Q: What does MS-B86bl give for hexagonal CuGa2Mg6 [P-62m, no. 189]?
A: The atomic volume is 19.5 Å^3/atom.

Task: estimate the GGA-PBEsol result for cubic CuScZn2 [Fm-3m, no. 225].
Answer: electronic density of states near the Fermi level (within about 0.2 eV) 0.370 states/eV per atom, Fermi velocity averaged over the Fermi surface 5.588 10⁵ m/s, free-carrier plasma energy averaged over all directions 4.731 eV and orientationally averaged ρλ figure of merit 13.52 10⁻¹⁶ Ω m²

Task: estimate the MS-B86bl result for hexagonal B2Co3Sc [P6/mmm, no. 191].
Answer: electronic density of states near the Fermi level (within about 0.4 eV) 0.539 states/eV per atom

Task: estimate the MACE-MPA-0 (machine-learned potential) result for monoclinic AsBiGe2Te5 [Cm, no. 8].
Answer: atomic volume 31.9 Å^3/atom

Q: What does HSE06 give for CsCl-type LaAg [Pm-3m]?
A: The theoretical band-gap energy is 0.00 eV.
In experiments on LaAg (Pm-3m), the band gap is 0 eV (a metal, no gap).

Task: estimate the r²SCAN result for monoclinic CdMgSe3Zn [Cm, no. 8].
Answer: heat of formation -1.02 eV atom⁻¹

Task: estimate the r2SCAN+SOC result for cubic RhSbV [F-43m, no. 216].
Answer: electronic density of states near the Fermi level (within about 0.2 eV) 0.700 states/eV per atom, largest on-site spin moment 1.263 μ_B and maximum absolute site-resolved orbital moment m_orb 0.021 μ_B

Task: estimate the GGA-PBEsol result for hexagonal AgAlZr [P-6m2, no. 187].
Answer: C13 85.24 GPa, C33 145.5 GPa, C44 65.91 GPa, free-carrier plasma energy averaged over all directions 3.764 eV, Drude ħω_p (ab-plane component) 2.981 eV and intraband plasma frequency ω_p (E ∥ c) 4.973 eV

Q: What does PET-OMat-S (machine-learned potential) give for orthorhombic red lead [Pbam, no. 55] (+3% uniaxial strain along [010])?
A: The E_strained − E_unstrained is 3.009 meV/atom and the stress along the uniaxial loading direction (positive for tension) is 1.752 GPa.

Task: estimate the GGA-PBEsol result for rhombohedral In2NZr2 [R-3m, no. 166].
Answer: atomic volume 18.8 Å^3/atom

Task: estimate the GAM result for monoclinic AgCu3Sn2Y4 [Cm, no. 8] (remark: doubtful: it relaxed to a cell whose proportions differ from the given one's by over 8%).
Answer: atomic volume 22.6 Å^3/atom

Q: What does HSE06 give for LaMnGe [P4/nmm] (remark: doubtful)?
A: The heat of formation is -0.66 eV atom⁻¹.

Task: estimate the r²SCAN result for rhombohedral MgSe2Zn [R3m, no. 160].
Answer: atomic volume 24.4 Å^3/atom

Q: What does PET-MAD-S 1.6 (machine-learned potential) give for orthorhombic Ge3SiTi2 [Amm2, no. 38]?
A: The heat of formation is -0.22 eV atom⁻¹.

Q: What does HLE17 give for monoclinic Ba3Cl2IP3Sr3 [Cm, no. 8]?
A: The theoretical minimum direct energy gap is 2.155 eV.

Q: What does GGA-PBEsol give for orthorhombic Ba2O5W [Pnma, no. 62] (+3.6% uniaxial strain along [100], other dimensions held) (remark: without LO-TO splitting)?
A: The highest optical phonon frequency at Γ is 819 cm⁻¹.

Q: What does GGA-PBEsol give for tetragonal AlGaN3Sc [I4mm, no. 107]?
A: The frequency of the lowest Γ-point optical mode (negative values denote imaginary frequencies) is 140.6 cm⁻¹.

Task: estimate the DD-r2SCANH result for hexagonal CsTe2Y [P63/mmc, no. 194].
Answer: theoretical band-gap energy 2.46 eV

Q: What does r²SCAN give for Pt2Au [I4/mmm]?
A: The ρλ figure of merit for basal-plane transport is 6.254 10⁻¹⁶ Ω m² and the c-axis resistivity scaling figure of merit (ρ_0λ) is 7.787 10⁻¹⁶ Ω m².

Task: estimate the r²SCAN result for tetragonal Si5Sn [I-4m2, no. 119] (+1.2% uniaxial strain along [110]).
Answer: cell parameter a 3.988 Å, c 16.89 Å, density 3.205 g/cc, ⟨d_NN⟩ 2.413 Å, shortest bond length from Sn to its first coordination sphere 2.552 Å and largest Sn–ligand distance in the first coordination shell 2.552 Å

Task: estimate the WC result for tetragonal Ga2In3N5 [I-4m2, no. 119].
Answer: theoretical band-gap energy 0.20 eV

Q: What does r²SCAN give for SrRhGe2Si [I4mm]?
A: The cell parameter a is 4.423 Å, the c is 9.936 Å, the density is 6.216 g/cc and the ⟨d_NN⟩ is 2.577 Å.

Q: What does OFR2 give for orthorhombic Al2As3Ga2P [Fmm2, no. 42] (+1.5% biaxial strain in the (001) plane)?
A: The atomic volume is 22.3 Å^3/atom.

Q: What does SevenNet-l3i5 (machine-learned potential) give for MgCd2Zn2O5 [R3m] (remark: without LO-TO splitting)?
A: The highest optical phonon frequency at Γ is 571 cm⁻¹.